* SnSi5C2 (Cm), +3% biaxial strain in the (001) plane: MACE-MPA-0 (machine-learned potential) mean atomic volume 16.9 Å³ per atom
* alpha-GeTe (R3m), at 4.5 GPa: r2SCAN mean atomic volume 25.2 Å³ per atom; vs experiment: GeTe (Fm-3m) at ambient pressure: volume = 26.81 Å³/atom (diffraction)
* FeNbSe4 (P2/m), at 1 GPa: rev-vdW-DF2 mean atomic volume 19.8 Å³ per atom
* pyrochlore silver tantalate (Fd-3m), ε_biax = +2.4% in the (110) plane: PBE mean atomic volume 15.0 Å³ per atom; vs experiment: unstrained AgTaO3 (R3c): volume = 12.10 Å³/atom (diffraction)